Formula & Symmetry & Method & Remark & Calculated bandgap [eV] & experimental value \\
\hline
delafossite CuAlO$_{2}$ & R$\bar{3}$m, rhombohedral & DFT (r2SCAN) & - & 2.24 & - \\
Ag2CdSiSeS3 & Pmn21 & HSE06+D3 & - & 1.99 & - \\
Ca$_{2}$OSe & Pmmn, orthorhombic & hybrid DFT (HSE06) & - & 3.20 & - \\
Ca$_{4}$ZnO$_{5}$ & I4, tetragonal & hybrid DFT (HSE06) & - & 4.89 & - \\
NdAgTe$_{2}$ & P$\bar{4}$2$_{1}$m, tetragonal & r2SCANh & 4f levels left out & 1.65 & - \\
BaGa2O3S & Imm2 & hybrid DFT (HSE06) & - & 4.36 & - \\
Sr3Ge2O7 & P21/c & r2SCANh & - & 5.04 & - \\
Sr$_{6}$MgZr(BO$_{3}$)$_{6}$ & R$\bar{3}$, rhombohedral & hybrid DFT (HSE06) & - & 6.17 & - \\
SrZrF6 & Cmme & hybrid DFT (HSE06) & - & 8.72 & - \\
gasparite-(La) (LaAsO$_{4}$) & - & hybrid DFT (HSE06) & - & 6.35 & - \\
Os$_{2}$Si$_{3}$ & Pbcn, orthorhombic & hybrid DFT (HSE06) & - & 1.43 & band gap 2.3 eV (Ru2Si3 type, orthorhombic, 300 K, direct) \\
AgTaWO$_{6}$ & Ima2, orthorhombic & hybrid DFT (HSE06) & - & 3.83 & - \\
SrHfTeO$_{6}$ & P312, trigonal & DFT (r2SCAN) & - & 3.48 & - \\
Ho$_{2}$Hf$_{2}$O$_{7}$ pyrochlore & - & hybrid DFT (HSE06) & 4f levels left out & 4.56 & - \\
ZnInGaO$_{4}$ & P2$_{1}$/m, monoclinic & hybrid DFT (HSE06) & - & 2.86 & ZnInGaO4 (R-3m): band gap 3.5 eV (single crystal) \\
Sr2Ca2As2O & I4/mmm & hybrid DFT (HSE06) & - & 1.75 & - \\
cubic SrVO$_{3}$ & - & DFT (r2SCAN) & - & 0.00 & - \\
La2ZrO5 & Pnma & hybrid DFT (HSE06) & - & 5.26 & - \\
Cs$_{2}$Hf$_{2}$O$_{5}$ & C2/m, monoclinic & r2SCAN0 & - & 6.52 & - \\
La$_{6}$Ni$_{6}$P$_{17}$ & I$\bar{4}$3m, cubic & DFT (r2SCAN) & - & 0.00 & band gap 0 eV (a metal, no gap) \\
rocksalt NaBr & - & r2SCAN+rVV10 & - & 4.99 & band gap 7.5 eV (rock-salt, approximate) \\
La$_{2}$B$_{4}$O$_{9}$ & P$\bar{1}$, triclinic & hybrid DFT (HSE06) & - & 6.90 & - \\
9R perovskite BaSiO$_{3}$ & - & hybrid DFT (HSE06) & - & 5.42 & - \\
NaZn$_{2}$InTe$_{4}$ & I$\bar{4}$2m, tetragonal & HSEsol & - & 1.85 & - \\
CdBeS$_{2}$ & Pna2$_{1}$, orthorhombic & hybrid DFT (HSE06) & - & 3.64 & - \\
Sr$_{2}$ZnMoO$_{6}$ & I4/m, tetragonal & r2SCAN+rVV10 & - & 2.47 & band gap 2.7 eV (powder, diffuse reflectance) \\
NdYBr$_{3}$ & C2/m, monoclinic & DD-r2SCANH & 4f levels left out & 1.32 & - \\
Sc$_{2}$CuSe & Pnma, orthorhombic & DFT (r2SCAN) & - & 0.00 & - \\
NaMn$_{3}$Cl$_{8}$ & C2/m, monoclinic & hybrid DFT (HSE06) & - & 0.91 & - \\
Nd6Zn5 & I4/mmm & DFT (PBEsol) & 4f levels left out & 0.00 & - \\
AgPS$_{3}$ & C2/m, monoclinic & DFT (r2SCAN) & - & 1.56 & - \\
hcp Y & P63/mmc & DFT (r2SCAN) & - & 0.00 & band gap 0 eV (α, a metal, no gap) \\